With DFT (PBE), we obtain for rock-salt PbTe in Fm-3m a Voigt–Reuss–Hill shear modulus of 24.18 GPa, a Young's modulus (Voigt–Reuss–Hill average) of 60.32 GPa, an elastic tensor component C11 of 106.4 GPa, an elastic tensor component C12 of 6.46 GPa, an elastic tensor component C44 of 14.17 GPa and a ν_H of 0.247. Experiment gives it a shear modulus of 21.1 GPa (rock salt, ultrasonic sound velocity), a Young's modulus of 54.1 GPa (300 K, ultrasonic pulse-echo), a C11 of 107.95 GPa (single crystal, 303.2 K), a C12 of 8 GPa (cubic), a C44 of 13 GPa (302 K, ultrasonic pulse-echo) and a Poisson's ratio of 0.26.
Calculations on VMo2B6 in R-3m with PET-OMAD-S (machine-learned potential) yield a bulk modulus K of 246 GPa.
With DFT (PBEsol), we obtain for NiCuAl2 in P4/mmm, no. 123 a V/N of 12.3 Å³ per atom.
Calculations on bromellite (beryllium oxide) with DFT (PBEsol) yield a computed E_g (direct) of 7.469 eV. In experiments on it, the band gap is 10.5 eV (300 K, average over anisotropy).
With LDA (VWN), we obtain for LaPdPb2 in P4/mmm an electronic DOS in a window of about ±0.4 eV centered on the Fermi energy of 0.622 states/eV per atom.
With HSE06@PBE, we obtain for tetragonal rutile tin dioxide (ε_[001] = +0.5%, uniaxial) a computed bandgap of 2.69 eV. When unstrained SnO2 (rutile, P42/mnm) is measured, the band gap is 3.8 eV (powder, UV-vis-NIR diffuse reflectance).
Calculations on tetragonal lead titanate in P4mm, no. 99 (under 15 GPa) with GLLB-SC yield a directional harmonic mean hole mass ⟨1/m_h*⟩⁻¹ of 0.508 mₑ.
With r2SCAN meta-GGA, we obtain for Ti2AlC MAX phase in P63/mmc, no. 194 ((0001) in-plane biaxial strain of +2%, no out-of-plane cell relaxation) an electronic DOS in a window of about ±0.2 eV centered on the Fermi energy of 0.319 states/eV per atom, a total energy per atom referenced to zero strain of 12.88 meV/atom and a mean in-plane stress σ_∥ (positive = tensile) of 7.146 GPa.